r2SCAN gives A15 Nb₃Sb (+1.2% (110) biaxial strain) a room-temperature resistivity of 74.0 uOhm cm. Experimentally, unstrained Nb3Sb (Pm-3n) has a resistivity of 72 μΩ cm (single crystal, 300 K, four-probe ac). PBEsol gives Ta₃V [No. 10] a room-temperature resistivity of 22.9 uOhm cm. r2SCAN gives ScZr₃ [No. 123] (remark: doubtful) a room-temperature resistivity of 105.7 uOhm cm. PBEsol predicts that Si7C [Amm2] (remark: doubtful) has a room-temperature resistivity of 57.6 uOhm cm. PBEsol gives TiRhSn [P63/mmc] a room-temperature resistivity of 24.5 uOhm cm. PBEsol gives Cu2AsTe [P-6m2] a room-temperature resistivity of 15.4 uOhm cm. PBEsol predicts that TiNb₂CN₂ [No. 164] has a room-temperature resistivity of 27.4 uOhm cm. PBEsol gives Mo3Cu [Immm] (on the lattice of Mo3Ag) a room-temperature resistivity of 34.4 uOhm cm. r2SCAN predicts that TaCu₂Al₃ [No. 123] has a room-temperature resistivity of 23.6 uOhm cm. PBEsol gives Ti₃Nb₃Pt₂ [No. 25] a room-temperature resistivity of 26.7 uOhm cm. r2SCAN predicts that Ti₄InSnC₂ [No. 187] has a room-temperature resistivity of 17.3 uOhm cm. r2SCAN predicts that Sc2RuCo [Fm-3m] has a room-temperature resistivity of 5.1 uOhm cm. PBEsol gives TaSnSe2 [P-6m2] a room-temperature resistivity of 42.0 uOhm cm. r2SCAN gives TiNi₅Sb [No. 123] a room-temperature resistivity of 71.9 uOhm cm. PBEsol predicts that W2VC3 [Cm] has a room-temperature resistivity of 25.3 uOhm cm. PBEsol predicts that Ta3Al [Cmcm] has a room-temperature resistivity of 37.5 uOhm cm. As measured, Ta3Al (phase not stated) has a resistivity of 489 μΩ cm. PBEsol gives TiMo₂Cu [No. 216] (remark: doubtful) a room-temperature resistivity of 57.9 uOhm cm. PBEsol predicts that NiSbSe [Pmn21] (on the lattice of CuSbSe) has a room-temperature resistivity of 26.3 uOhm cm. PBEsol predicts that SrRu₂Si₂ [No. 139] has a room-temperature resistivity of 26.7 uOhm cm. PBEsol gives AgGe2SiP4 [Fmm2] a room-temperature resistivity of 84.6 uOhm cm. r2SCAN gives Ca₃AuAl₃Ge₂ [No. 189] (remark: doubtful) a room-temperature resistivity of 47.7 uOhm cm. r2SCAN predicts that HfZrCS [No. 187] has a room-temperature resistivity of 15.8 uOhm cm. r2SCAN predicts that Ta₃Ir [No. 223] has a room-temperature resistivity of 17.4 uOhm cm. PBEsol predicts that PtAg2 [I4/mmm] has a room-temperature resistivity of 3.3 uOhm cm.